Computed values

In$_{2}$Ga$_{3}$BP$_{6}$ (space group Pmm2, no. 25), in the In$_{2}$Ga$_{3}$BAs$_{6}$ lattice | HSE06 | computed E$_{g}$ (direct): 1.122 eV
RbKAg$_{2}$Te$_{2}$ (space group P-3m1, no. 164) | HSE06 | computed E$_{g}$ (direct): 1.303 eV
MgS (space group F-43m, no. 216) | HSE06 | computed E$_{g}$ (direct): 4.524 eV
ordered In$_{0.125}$Ga$_{0.875}$P (space group R3m, no. 160) | HSE06 | computed E$_{g}$ (direct): 2.027 eV
Ca$_{2}$C (space group Fm-3m, no. 225) | revM06 | computed E$_{g}$ (direct): 2.151 eV
PbAs$_{2}$O$_{6}$ (space group P-31m, no. 162), in the CdAs$_{2}$O$_{6}$ lattice | HSE06 | computed E$_{g}$ (direct): 3.594 eV
MgSe (space group R3m, no. 160), +3% strain along [1-100], no Poisson relaxation | HISS | computed E$_{g}$ (direct): 3.891 eV [experimental value: unstrained MgSe (zincblende, F-43m): band gap = 4.0 eV]
KNbS$_{3}$ (space group Amm2, no. 38) | HSE06 | computed E$_{g}$ (direct): 1.649 eV
perovskite BiInO$_{3}$ (space group Pna2$_{1}$, no. 33), +1% isotropic strain within the (010) plane | HSE06 | computed E$_{g}$ (direct): 4.382 eV
MgZnPb2Br8 (space group C2/m), -4.5% uniaxial strain along [010], other dimensions held | LDA | computed E$_{g}$ (direct): 2.641 eV
zinc-blende CaO | HSE06 | computed E$_{g}$ (direct): 5.181 eV [experimental value: CaO (Fm-3m): smallest direct gap = 7.08 eV (assigned to Γ though others put the least direct gap at X, at an unstated temperature)]
cubic Hf$_{3}$N$_{4}$, uniaxial [110] strain of -1.5% | rMGGAC | computed E$_{g}$ (direct): 1.496 eV [experimental value: unstrained Hf3N4 (cubic (c-Hf3N4), I-43d): band gap = 1.8 eV]